Calculated properties

Task: estimate the GGA-PBEsol result for Na2Li2MgZnTe4 [Cm] (+3.6% uniaxial strain along [010], other dimensions held).
Answer: hole effective mass mh* harmonically averaged over directions 0.501 m_e, strain energy Es 5.337 meV/atom and uniaxial stress (tension positive) 1.733 GPa

Task: estimate the r²SCAN result for Ti2Ge3 [C2/m].
Answer: average distance from the Ti site to its 12 nearest neighbors 2.866 Å

Task: estimate the SOGGA result for Hg2Cd3S4Te [R3m] (+2.25% biaxial strain in the (10-10) plane, other dimensions held).
Answer: strain energy Es 9.230 meV/atom and direction-averaged in-plane stress σip (positive for tension) 2.591 GPa

Q: What does revPBE0 give for CdHg3S4 [Pc]?
A: The calculated E_gap is 1.5 eV.

Q: What does HSE give for Mn3Fe2Pd [P3m1] (on the lattice of Mn3Fe2Ni)?
A: The calculated E_gap is 0.0 eV.

When Ni0.5Pt0.5 (alloy, Fm-3m) is measured, the ordered moment is 0.28 μB (for Ni, magnetic diffuse neutron scattering).
Q: What does MS1 give for NiPt [Pmma]?
A: The DOS near EF (about ±0.2 eV) is 0.629 states/eV per atom, the average Fermi velocity is 4.065 10⁵ m/s, the spin polarization near EF is -34.41 % and the maximum local spin moment is 1.142 μB.

Q: What does HSE give for Al8N4AsP3 [Cm] (+1.5% uniaxial strain along [010])?
A: The longest N bond length in the first coordination shell is 2.045 Å and the average transverse strain is -0.252 %.

Q: What does HSE give for Sc3FeO6 [Cmc21] (remark: not the ground state)?
A: The calculated E_gap is 3.9 eV.

Q: What does PET-OMat-S (machine-learned potential) give for Nb2C [Pnnm]?
A: The volume per atom is 14 Å³/atom.

Task: estimate the r²SCAN result for Cd6S2SeTe3 [Cm] (-2% biaxial strain in the (001) plane).
Answer: volume per atom 30 Å³/atom

Task: estimate the HSE result for CTe2 [P42/mnm].
Answer: me* 0.57 m_e

Task: estimate the r2SCAN+D3(BJ) result for SiNH6F [R3m].
Answer: calculated direct gap Eg,dir 5.512 eV

Task: estimate the PBEsol+SOC result for CuMoFe2Pt4 [P4/mmm] (+1.5% biaxial strain in the (001) plane).
Answer: DOS near EF (about ±0.2 eV) 0.683 states/eV per atom, maximum local spin moment 2.896 μB and maximum on-site orbital magnetic moment (absolute value) 0.067 μB

Task: estimate the GGA-PBEsol result for Ti8CoPd3 [P4/mmm] (+3% biaxial strain in the (110) plane, other dimensions held).
Answer: magnetization M 0.0 Bohr magnetons per atom

Q: What does HSE06+D3 give for C4H12F4O2Se2Sn2 [P-1]?
A: The volume per atom is 12 Å³/atom.

Task: estimate the MACE-MPA-0 (machine-learned potential) result for LiMnSb [P4/nmm] (remark: not the ground state).
Answer: volume per atom 22 Å³/atom